First-principles data

| Crystal | Space group | expt. | Functional | Atomic volume [A^3/atom] |
|---|---|---|---|---|
| Ag<sub>2</sub>In<sub>5</sub>Sn | #8 | - | DFT-PBEsol | 23.0 |
| ordered Hf<sub>0.5</sub>Zr<sub>0.5</sub>S<sub>2</sub> | #15 | - | rev-vdW-DF2 | 22.2 |
| hcp Ru | #194 | volume 13.57 Å³/atom (diffraction) | DFT-PBEsol | 13.3 |
| Ti<sub>3</sub>PdPt<sub>2</sub>In<sub>3</sub> | #174 | - | DFT-PBEsol | 17.2 |
| ordered CdSe<sub>0.5</sub>S<sub>0.5</sub> | #115 | - | DFT-PBEsol | 26.5 |
| NaTePO<sub>5</sub> | #2 | - | DFT-HSE06 | 13.7 |
| MgSc<sub>5</sub>Se<sub>6</sub> | #12 | - | PET-OMat-S (machine-learned potential) | 20.7 |
| Ag5PdAl9 | R3 | - | EAM (force field) | 19.0 |
| LaLu<sub>3</sub>Al<sub>4</sub>O<sub>12</sub> | #229 | - | MACE-MPA-0 (machine-learned potential) | 10.1 |
| Ca2Sb2O2Se3 | C2/m | - | OFR2 | 21.3 |
| BaPdRhCd | #31 | - | DFT-PBEsol | 24.7 |
| VCoNi | Imm2 | - | SG4 | 10.9 |
| ordered Cd<sub>0.75</sub>Zn<sub>0.125</sub>Hg<sub>0.125</sub>S<sub>0.75</sub>Te<sub>0.25</sub> | #1 | - | DFT-HSE06 | 27.1 |
| CsBiSSe | #160 | - | DFT-HSE06 | 32.3 |
| Ca<sub>3</sub>Mg<sub>4</sub> | #176 | - | r2SCAN+D3(BJ) | 29.7 |
| Fe2Pt5Ni3 | C2/m | - | PET-OMat-S (machine-learned potential) | 13.2 |